r2SCAN meta-GGA run on YCo₂In (space group Pmma, orthorhombic) finished: density = 7.35 g/cm³, energy above competing phases = 21 meV/atom, cohesive energy = 4.29 eV/atom, states at Fermi level = 0.55 per eV per atom
r2SCAN meta-GGA run on thallium(I) perrhenate (TlReO₄) (space group I4₁/amd, tetragonal) finished: volume = 19.1 Å³/atom; vs observed: TlReO4 (P21/c): volume = 18.22 Å³/atom (diffraction)
GGA-PBE run on TiW₂Al (space group Fm-3m, cubic) finished: density = 11.70 g/cm³, energy above competing phases = 409 meV/atom, cohesive energy = 6.17 eV/atom, states at Fermi level = 1.69 per eV per atom
r2SCAN meta-GGA run on KScW2O8 (space group P2/c) finished: density = 6.04 g/cm³, energy above competing phases = 24 meV/atom, cohesive energy = 6.30 eV/atom
r2SCAN meta-GGA run on Lu3PdZn2In3 (space group P-62m), element: H finished: mean binding energy of H in the voids = 0.55 eV per atom, swelling on filling with H = -0.1 %, H atoms taken up per formula unit = 1, energy above rivals once filled with H = -9 meV per atom, size of the change of volume for each H atom added = 0.1 Å³
HSE06 hybrid DFT run on NiAs-type MgTe (space group P63/mmc) finished: calculated least direct gap = 2.80 eV; vs observed: MgTe (F-43m): band gap = 3.5 eV (quoted in the Experimental column of Table 1)
r2SCAN meta-GGA run on MnPbAs (space group P4/nmm, tetragonal) finished: density = 8.01 g/cm³, cohesive energy = 3.16 eV/atom, states at Fermi level = 0.318 per eV per atom
r2SCAN meta-GGA run on Ce₂MgOs (space group P4/mmm, tetragonal) finished: formation energy = -0.09 eV/atom
the RPA on formation and cohesion (on PBEsol's orbitals) run on copper disulfide (CuS₂) (space group Pa-3, cubic) finished: formation energy by the RPA = -0.16 eV per atom, cohesive energy by the RPA = 3.02 eV per atom
r2SCAN meta-GGA run on MgPt₄Hg₂Zn (space group P4/mmm, tetragonal) finished: net magnetic moment = 0.00 μB/atom
r2SCAN meta-GGA run on ZrOTe (space group P4/nmm) finished: volume = 20.7 Å³/atom
r2SCAN with independent particles and HSE06's gap, where absorption reaches 1 per μm run on Cs₂AlH₂(BH₄) (space group Cmcm, orthorhombic), gap: HSE06, wavelength: 589, thickness: 500 finished: photon energy at which absorption reaches 1 per μm = 1.32 eV